DFT results

With LDA, we obtain for AlAsGaN (Pmm2) (Pmm2-type order, 22% pairs of dissimilar atoms) a computed VBM–CBM gap of 0.00 eV.
With LDA, we obtain for SeTe3W2 (Pm) a computed VBM–CBM gap of 0.00 eV.
Calculations on Mo2Se6V (C2/m) with r²SCAN+rVV10 yield an electronic DOS in a window of about ±0.2 eV centered on the Fermi energy of 0.366 states/eV per atom, a spin polarisation near the Fermi level of 36.70 % and a highest spin magnetic moment among all atomic sites of 1.043 Bohr magnetons.
With MS2, we obtain for HfPt4Sb4Ti2 (Ama2) a computed lowest direct band-gap energy E_dir of 0.899 eV.
Calculations on MgPbSe4Sn2 (P2/m) ([100], [010] shear strain component = +5.4%) with SG4 yield a strain energy of 6.526 meV/atom and a τ_shear of 1.541 GPa.
Calculations on Hf3GeN (Cmcm) (+1.6% biaxial strain in the (100) plane, other dimensions held) with r²SCAN yield an electronic DOS in a window of about ±0.2 eV centered on the Fermi energy of 0.379 states/eV per atom, a strain energy of 9.972 meV/atom and an average in-plane stress (tensile positive) of 6.239 GPa.
With CAM-B3LYP, we obtain for Mg2Cd2S3Se (Pmm2) a computed lowest direct band-gap energy E_dir of 5.622 eV and a median of the energy distribution of optical transitions of 10.17 eV.
With TM, we obtain for Li2SiTe3 (Imm2) a formation energy of -0.51 eV atom⁻¹.
With GGA-PBEsol, we obtain for Cd2Sn2STe3 (P4mm) an atomic volume of 27.5 A^3/atom.
Calculations on Nb3CAs (Cmcm) with GGA-PBEsol yield a Debye temperature ΘD from the average sound velocity of 430.6 K.
With GGA-PBEsol, we obtain for CrIr2Ru (P4/mmm) a longitudinal sound speed in the polycrystalline material of 6.164 km s⁻¹, an aggregate shear-wave velocity VS of 3.653 km s⁻¹ and a Debye temperature ΘD from the average sound velocity of 508.5 K.
With WC, we obtain for Pb4SeSnTe4 (I4/mmm) an atomic volume of 32.5 A^3/atom.
Calculations on BaTi2ZrO6 (P4/mmm) with LDA yield an electronic DOS in a window of about ±0.2 eV centered on the Fermi energy of 0.482 states/eV per atom.
Calculations on calcium ferrite-type Al2CaO4 (Pnma) with rigid-ion Morse (force field) yield an atomic volume of 9.4 A^3/atom. As measured, Al2CaO4 (P21/c) has a volume of 12.73 Å³/atom (diffraction).
Calculations on Ni2In (Pnma) (+0.5% uniaxial strain along [001]) with PET-MAD-S 1.6 (machine-learned potential) yield an atomic volume of 13.5 A^3/atom. Measurements on unstrained Ni2In (P63/mmc) find a volume of 13.56 Å³/atom (diffraction).
Calculations on Y5SbBi4 (I4/m) with MACE-MPA-0 (machine-learned potential) yield a shear modulus (VRH average) of 31.07 GPa, a Hill-averaged Young's modulus of 77.88 GPa, a single-crystal elastic constant C11 of 112.3 GPa, a single-crystal elastic constant C12 of 28.73 GPa, a single-crystal elastic constant C13 of 17.04 GPa and a single-crystal elastic constant C33 of 123.9 GPa.
With EAM (force field), we obtain for MoPtTi2 (P4/mmm) an atomic volume of 16.4 A^3/atom.
Calculations on AgGa3La2Pd3Pt (Cm) with N12 yield a computed VBM–CBM gap of 0.00 eV.
Calculations on F4KO2OsRb (Cm) (at a pressure of 4 GPa) with HSE yield a lattice parameter along the a axis of 9.725 Å, a cell parameter along the b axis of 5.930 Å, a c-axis lattice parameter of 4.577 Å, a density of 5.321 g/cc, a mean distance to the closest neighbouring atom of 2.074 Å and a smallest first-neighbour distance of potassium of 2.776 Å.
With GGA-PBEsol, we obtain for CCrGaV (P-3m1) an electronic DOS in a window of about ±0.2 eV centered on the Fermi energy of 0.580 states/eV per atom, a shear modulus (VRH average) of 134.8 GPa, a Hill-averaged Young's modulus of 330.3 GPa, a single-crystal elastic constant C11 of 362.4 GPa, a single-crystal elastic constant C12 of 94.26 GPa and a single-crystal elastic constant C13 of 136.3 GPa.
Calculations on AlIrY (P-62m) (lattice fixed to that of UIrAl) with HSE yield an electronic DOS in a window of about ±0.2 eV centered on the Fermi energy of 0.609 states/eV per atom.
Calculations on antiperovskite Ca3OSn (ε_[111] = -1.5%, uniaxial) with GGA-PBEsol yield a strain energy of 2.042 meV/atom and a σ_uniaxial (tensile > 0) of -1.933 GPa.
Calculations on Cr2Co5Ni (I4/mmm) with MEAM (force field) (remark: doubtful: it relaxed to a cell whose proportions differ from the given one's by over 8%) yield an atomic volume of 11.1 A^3/atom.
Calculations on C8H4Cl2O2 (C2/c) with HSE06+D3(BJ) yield a computed VBM–CBM gap of 4.52 eV.
With r²SCAN-L, we obtain for CaFeP2Rh (C2) (remark: doubtful: it includes the strain energy of another functional's geometry) a formation energy of -0.87 eV atom⁻¹.
With HSE, we obtain for BiY (Pm-3m) (remark: doubtful) a mean carrier speed at the Fermi energy of 4.424 10⁵ m/s.
With vdW-DF, we obtain for Fe3N2 (I4/mmm) (FM ordering) a net spin moment of 1.47 Bohr magnetons per atom.
Calculations on YGa2 (I41/amd) with r²SCAN+SOC yield an electronic DOS in a window of about ±0.2 eV centered on the Fermi energy of 0.426 states/eV per atom.
With GGA-PBEsol, we obtain for AsS3Tl3 (R3m) (ε_biax = +1.6% in the (0001) plane) an atomic volume of 26.0 A^3/atom. In experiments on unstrained AsS3Tl3 (R3m), the volume is 26.41 Å³/atom (diffraction).
Calculations on MnCuCo4Sn2 (P4/mmm) (-0.75% biaxial strain in the (001) plane) with HSE (remark: doubtful: the cell isn't fully relaxed) yield an atomic volume of 14.7 A^3/atom.
With HSE06+BSE, we obtain for F4Ge (C2/c) an electron–hole binding energy of the lowest direct excitonic state of 3.765 eV, a photon energy of the first optically allowed exciton resonance of 5.288 eV and a BSE refractive index at 589 nm of 1.440.
Calculations on Ga4Al3InAs6Sb2 (Cm) with HSE yield a computed lowest direct band-gap energy E_dir of 0.959 eV.